Simulation summary

BEEF-vdW gives monoclinic Mg2Cd2STe3 (space group Cm, No. 8) (-3.6% equibiaxial strain in (001)) a V/N of 32 A^3/atom.

PET-OMat-S (machine-learned potential) gives Nb2GeC MAX phase (cell parameters taken from Nb2AuC) a wavenumber of the lowest-lying optical phonon at the Brillouin zone centre (negative if imaginary) of 66.09 cm^-1.

DFT (LDA) gives monoclinic TlCdFCl2 (space group P21/m, No. 11) a V/N of 23 A^3/atom.

HISS predicts that trigonal ordered Ta0.5Nb0.5Mo2 (space group P-3m1, No. 164) has a V/N of 16 A^3/atom.

AM05 predicts that cubic BeCuP (space group F-43m, No. 216) has a theoretical minimum direct energy gap of 1.620 eV.

DFT-PBEsol gives monoclinic La2Ti2O7 (space group C2/m, No. 12) a G_Hill of 25.03 GPa, an E_VRH of 68.94 GPa, an isotropic Poisson ratio (VRH) of 0.377, a polycrystalline longitudinal sound velocity of 5.303 km/s and a polycrystalline transverse sound velocity of 2.354 km/s.

In the lab, Cu2CdGeTe4 (tetragonal, I-42m) at ambient pressure shows a = 6.114 Å (XRD) and a density of 6.05 g/cm³. DFT (r2SCAN) gives Cu2CdGeTe4 (space group I-42m) (at 1.5 GPa) a lattice parameter a of 6.128 Å, a c of 11.88 Å, a crystal density of 6.123 g cm⁻³, a nearest-neighbor distance averaged over all atoms of 2.589 Å, a shortest Cd–neighbor distance in the first coordination shell of 2.813 Å and a longest Cd–neighbour distance in the first coordination sphere of 2.813 Å.

DFT (r2SCAN) predicts that orthorhombic Ca2CuO3 (space group Immm, No. 71) (uniaxial strain ∥ [100]: -3%) has a wavenumber of the lowest-lying optical phonon at the Brillouin zone centre (negative if imaginary) of 163.2 cm^-1.

DD-RSH-CAM predicts that tetragonal Au2AlGaS4 (space group I-4, No. 82) has a theoretical minimum direct energy gap of 1.825 eV.

DFT-PBEsol predicts that triclinic KGaSnSeS3 (space group P1, No. 1) (cell parameters taken from KGaGeSeS3) has a theoretical VBM–CBM gap of 1.9 eV.

MACE-MPA-0 (machine-learned potential) gives hexagonal La2PdAgGe2 (space group P-6m2, No. 187) a wavenumber of the lowest-lying optical phonon at the Brillouin zone centre (negative if imaginary) of -25.82 cm^-1.

DFT (r2SCAN) gives monoclinic Al3NPAs (space group Cm, No. 8) a lattice parameter a of 12.18 Å, a unit-cell edge length b of 3.643 Å, a c of 5.097 Å, a crystal density of 3.246 g cm⁻³, a nearest-neighbor distance averaged over all atoms of 2.082 Å and a mean nearest-neighbour (NN) distance of arsenic for a coordination number of 4 of 2.415 Å.

PBEsol+D3(BJ)-ATM+SOC predicts that SrSi2-type BaSi2 (+1.2% equibiaxial strain in (001)) has a strain energy of 2.101 meV/atom and a half-trace of the in-plane stress tensor (compression negative) of 1.172 GPa.

DFT (LDA) predicts that rhombohedral Ba2NiCd (space group R3m, No. 160) has a density of states within about 0.2 eV of the Fermi energy of 0.807 states/eV per atom and a ⟨v_F⟩ of 3.183 10⁵ m/s.

Experimentally, unstrained CeO2 (Fm-3m) has a volume of 13.20 Å³/atom (diffraction). hybrid DFT (HSE06) gives cubic CeO2 (+1.5% equibiaxial strain in (111)) a V/N of 13 A^3/atom.

DFT-PBEsol gives hexagonal AgCuGa2O4 (space group P-6m2, No. 187) a bulk modulus of 161 GPa.